DFT results

[r²SCANh] KHI₂ [Pmmn, #59]: volume = 41.8 Å³ per atom
[DFT-LDA] Cu₃In [I4/mmm, #139]: volume = 13.1 Å³ per atom
[r2SCAN meta-GGA] ε-FeSi [P213]: volume = 11.0 Å³ per atom
[r2SCAN meta-GGA] PbAs₂O₆ [P6₃/mcm, #193]: volume = 12.7 Å³ per atom
[r²SCAN+U] Ge₂VO₆ [P4₂/mnm, #136]: volume = 9.5 Å³ per atom
[r²SCAN+U] cubic disilver oxide [Pn-3m, #224]: volume = 17.9 Å³ per atom [experimental value: volume = 17.98 Å³/atom (diffraction)]
[rev-vdW-DF2] WSiP3 [R-3m]: volume = 18.0 Å³ per atom
[HSE06 hybrid DFT] Mg₁₂SeS₂₂ [P-3, #147]: volume = 19.2 Å³ per atom
[r²SCAN+rVV10] chalcopyrite MgGeSb₂: volume = 31.0 Å³ per atom
[r2SCAN meta-GGA] Li₃Cd₂SiAs [P-4m2, #115]: volume = 18.2 Å³ per atom
[r2SCAN meta-GGA] Li₃Ni₇TiO₁₁ [P1, #1]: volume = 8.8 Å³ per atom
[r2SCAN meta-GGA] GaS (gallium monosulfide) [Pnnm, #58]: volume = 22.8 Å³ per atom [experimental value: GaS (P63/mmc): volume = 21.57 Å³/atom (diffraction)]
[r2SCAN meta-GGA] CuAg₂Zn₃ [P4/mmm, #123]: volume = 14.5 Å³ per atom
[r²SCAN+rVV10] Sb₂Te₃ (diantimony tritelluride) [C2/m, #12]: volume = 33.3 Å³ per atom [experimental value: Sb2Te3 (R-3m): volume = 31.24 Å³/atom (diffraction)]
[r2SCAN meta-GGA] Fe4Ni3 [P-1]: volume = 11.3 Å³ per atom
[r2SCAN meta-GGA] famatinite Cu₃SbS₄ [I-42m, #121]: volume = 19.4 Å³ per atom [experimental value: volume = 19.49 Å³/atom (diffraction)]
[DFT (PBEsol)] K₇CN₂ [C2/m, #12]: volume = 46.6 Å³ per atom
[r2SCAN meta-GGA] Ag₂GaAlTe₄ [I-4, #82]: volume = 30.7 Å³ per atom
[r2SCAN meta-GGA] AuInGa [R-3m, #166]: volume = 21.3 Å³ per atom
[r²SCAN+rVV10] BiNF [R3m, #160], non-spin-polarized: volume = 14.7 Å³ per atom
[r²SCAN+rVV10] MgIrSbS₃ [P2₁, #4]: volume = 18.9 Å³ per atom
[r2SCAN meta-GGA] Cu₂Te (dicopper telluride) [C2/m, #12]: volume = 19.7 Å³ per atom
[r²SCAN+rVV10] MoO₃·H₂O [P1, #1]: volume = 10.8 Å³ per atom
[DFT (PBEsol)] TiTaO₄ [Cmm2, #35]: volume = 11.1 Å³ per atom
[r2SCAN meta-GGA] AgGeSbS3 [P21/c]: volume = 23.6 Å³ per atom
[r2SCAN meta-GGA] ThAsH [P63/mmc]: volume = 18.6 Å³ per atom
[r2SCAN meta-GGA] Mg₄GeP₄ [P-43m, #215]: volume = 21.8 Å³ per atom
[r2SCAN meta-GGA] Th₄C₃N [R-3m, #166]: volume = 19.0 Å³ per atom
[r2SCAN meta-GGA] Ti2TaS6 [P-31m]: volume = 20.3 Å³ per atom
[DFT (PBEsol)] Zr₂N [I4₁/amd, #141]: volume = 16.0 Å³ per atom
[HSE06 hybrid DFT] BaNiO₃ (barium nickel trioxide) [Pn-3, #201]: volume = 12.6 Å³ per atom [experimental value: BaNiO3 (P63mc): volume = 13.20 Å³/atom (diffraction)]
[r2SCAN meta-GGA] CuBS₂ [Pna2₁, #33]: volume = 14.1 Å³ per atom